DFT results

Pb2ZrTiO6 in Pmm2, Bi substituting for Pb, 1 in 6 by PBE → lattice constant a 4.119 Å, lattice constant b 8.057 Å, lattice constant c 4.313 Å, mean distance from the doped site to its 4 nearest neighbours 2.301 Å, change in volume per atom -0.767 %
L21 Ni2MnSi by PBEsol → lattice constant a 5.620 Å
LaAlSi in I41md by r²SCAN → lattice constant a 4.339 Å, lattice constant c 14.62 Å [experiment: a = 4.306, c = 14.664 Å (single crystal, 150 K, single-crystal X-ray diffraction)]
1T-TiTe2 in P-3m1, I substituting for Te, 1 in 18 by PBE+D3(BJ) → lattice constant a 3.705 Å, lattice constant c 6.406 Å, mean distance from the doped site to its 3 nearest neighbours 2.797 Å, change in volume per atom 0.916 %
tetragonal PbTiO3, Sc(Ti), 16.7% Sc doping by r²SCAN → lattice constant a 3.877 Å, lattice constant c 4.406 Å, mean distance from the doped site to its 5 nearest neighbours 2.060 Å, change in volume per atom 1.525 %
FeCoB in Ima2, #46, C(B), 12.5% C doping by PBEsol → lattice constant a 4.184 Å, lattice constant b 4.949 Å, lattice constant c 4.938 Å, mean distance from the doped site to its 10 nearest neighbours 2.114 Å, change in volume per atom -0.283 %
GeSn3O8 in P2/m, #10 by PBEsol → lattice constant a 4.672 Å, lattice constant b 3.141 Å, lattice constant c 9.382 Å
Ta3Mo2CrN6 in P3m1, O substituting for N (site 6 of 6), 5.56% O by PBEsol → lattice constant a 2.849 Å, lattice constant c 16.96 Å, mean distance from the doped site to its 6 nearest neighbours 2.240 Å, change in volume per atom 0.149 %
Heusler TiAlRu2, Mn(Ru), 1-in-16 replacement by PBEsol → lattice constant a 6.024 Å, mean distance from the doped site to its 8 nearest neighbours 2.641 Å, change in volume per atom -0.042 %
Ga4AlSb5 in Cm, Sn substituting for Sb (site 1 of 5), 1 in 15 by LDA → lattice constant a 7.418 Å, lattice constant b 4.286 Å, lattice constant c 17.62 Å, mean distance from the doped site to its 4 nearest neighbours 2.589 Å, change in volume per atom -0.088 %
In4GaSb5 in R3m by r²SCAN → lattice constant a 4.580 Å, lattice constant c 56.10 Å
TaMoN in P4/nmm, #129 by PBE → lattice constant a 3.095 Å, lattice constant c 7.835 Å, density 12.87 g/cm³, mean distance to the nearest neighbour 2.192 Å, shortest distance between two atoms 2.183 Å [experiment: a = 3.081, c = 7.8 Å (diffraction)]
In2Ga2Se3Te in P3m1, #156, Ge(Ga) (site 1 of 2), doped with 25% germanium, biaxially strained by -3% in the ordered crystal's own (0001) plane by PBE+D3(BJ) → lattice constant a 3.849 Å, lattice constant c 16.73 Å, mean distance from the doped site to its 4 nearest neighbours 2.745 Å, change in volume per atom -0.397 %
NiB in Cmcm, #63 by PBEsol → lattice constant a 2.897 Å, lattice constant b 7.311 Å, lattice constant c 2.969 Å, density 7.343 g/cm³, mean distance to the nearest neighbour 1.935 Å, shortest distance between two atoms 1.788 Å [experiment: a = 2.93 Å (oC8, on the paper's own axes), density = 7.13 g/cm³ (CrB type)]
face-centered cubic Pd by PBE → lattice constant a 3.941 Å, density 11.55 g/cm³, mean distance to the nearest neighbour 2.787 Å, mean distance from Pd to its 12 nearest neighbours 2.787 Å [experiment: a = 3.89 Å (synthetic), density = 12.02 g/cm³ (cubic, 293 K)]
Ga2TeSe in P6_3mc, #186 by PBE+D3(BJ) → lattice constant a 3.935 Å, lattice constant c 16.29 Å, density 5.263 g/cm³, mean distance to the nearest neighbour 2.517 Å, mean spacing of the layers 8.142 Å
MgCdO2 in P4/mmm, #123 by PBE → lattice constant a 3.231 Å, lattice constant c 4.569 Å, density 5.873 g/cm³, mean distance to the nearest neighbour 2.285 Å, shortest distance between two atoms 2.285 Å
δ-TiN by PBE → lattice constant a 4.247 Å, density 5.364 g/cm³, mean distance to the nearest neighbour 2.124 Å, shortest distance between two atoms 2.124 Å [experiment: a = 4.242 Å (fcc rocksalt, ceramic, X-ray diffraction), density = 5.3 g/cm³ (listed as bulk density)]
ilmenite-type MgSnO3 in R-3, #148, Li(Mg), 1-in-8 replacement by r²SCAN → lattice constant a 5.274 Å, lattice constant c 14.11 Å, mean distance from the doped site to its 6 nearest neighbours 2.220 Å, change in volume per atom 0.349 %
GaAlNP in P3m1, #156, +0.8% biaxial strain in the (0001) plane by PBE → lattice constant a 3.548 Å, lattice constant c 11.66 Å
double perovskite Ba2ScNbO6 by r²SCAN → lattice constant a 8.245 Å [experiment: a = 8.234 Å (X-ray powder diffraction)]
CdZnSSe in P3m1, #156 by PBE → lattice constant a 4.090 Å, lattice constant c 6.827 Å
TiSiO4 in F-43m, #216, Al(Si), 25% Al doping by PBE → lattice constant a 8.026 Å, mean distance from the doped site to its 4 nearest neighbours 1.756 Å, change in volume per atom 2.859 %
Ta2C in I4/mcm, #140 by r²SCAN → lattice constant a 5.526 Å, lattice constant c 5.080 Å, density 16.01 g/cm³, mean distance to the nearest neighbour 2.405 Å, mean distance from C to its 10 nearest neighbours 2.432 Å [experiment: Ta2C (phase not stated): density = 15.1 g/cm³ (298 K, specific gravity relative to water)]